Q: What does r2SCAN+rVV10 give for Pb4SSe2Te (R3m) (at 6 GPa)?
A: The calculated bandgap energy is 0.36 eV.

Task: estimate the OFR2 result for tetragonal AgCuIn2Te4 (I-4).
Answer: volume per atom 31.3 Å3/atom

Q: What does DFT-r2SCAN give for orthorhombic Zr2MgAl (Pmmm) (keeping the Zr2ZnAl lattice)?
A: The electron-phonon coupling strength λ is 0.530 and the mean free path l_e of conduction electrons at 300 K is 4.316 nm.

Q: What does TM give for LiRhSe2 (R-3m)?
A: The harmonic average of the effective mass of holes over crystal directions is 1.984 mₑ.

Q: What does HSEsol+SOC give for Si2CGe (P3m1) (+0.8% biaxial strain in the (0001) plane)?
A: The density of states N(E) averaged over approximately E_F ± 0.2 eV is 0.137 states/eV per atom.

Q: What does PET-OMat-S (machine-learned potential) give for Sc2ZrN2 (Immm)?
A: The wavenumber of the lowest-lying optical phonon at the Brillouin zone centre (negative if imaginary) is 189.3 cm⁻¹.

Task: estimate the GFN1-xTB (tight binding) result for GeSi9 (R3m).
Answer: volume per atom 22.2 Å3/atom

Task: estimate the DFT-PBEsol result for tetragonal ScVO4 (I41/a) (keeping the LuVO4 lattice).
Answer: calculated E_g^dir 2.385 eV
Experimentally, unstrained ScVO4 (I41/amd) has an optical gap of 3.49 eV (77 K, lowest band of the luminescence excitation spectrum).